First-principles data

| Compound | Space group | Case | Functional | Computed band gap [eV] | measured |
|---|---|---|---|---|---|
| CaIrPtSn₄Sr | Amm2, no. 38 | +0.5% biaxial strain in the (001) plane | HSE06 | 0.00 | - |
| SSiTe | P2/m, no. 10 | - | HSE06 | 0.00 | - |
| BrCl₂Rb | R3̄m, no. 166 | -2% biaxial strain in the (0001) plane | GW (G0W0 from PBE) | 4.96 | - |
| S₆SnVZr | P3m1, no. 156 | - | r2SCAN0 | 1.37 | - |
| C₃MoTaTi₂ | P1̄, no. 2 | - | PBEsol | 0.00 | - |
| CmS₂ | P2₁/m, no. 11 | +1.6% uniaxial strain along [001] | HSE06 | 0.00 | - |
| cubic perovskite barium tin oxide | - | at 2 GPa | WC | 0.88 | BaSnO3 (Pm-3m) at ambient pressure: band gap = 3.15 eV (powder, diffuse reflectance) |
| BiSc₃Se₂ | Immm, no. 71 | on the lattice of Sc3BiTe2 | TASK | 0.00 | - |
| MgTe₂Zn | Pmn2₁, no. 31 | +3% uniaxial strain along [100] | HLE16 | 2.44 | - |
| TaCl3Br | C2/m | - | HSE06+D3(BJ) | 2.09 | - |
| RbTlIn2ICl3 | Pm | - | HSE06 | 2.73 | - |
| chlorine monofluoride | P2₁/c, no. 14 | - | B3LYP | 4.16 | - |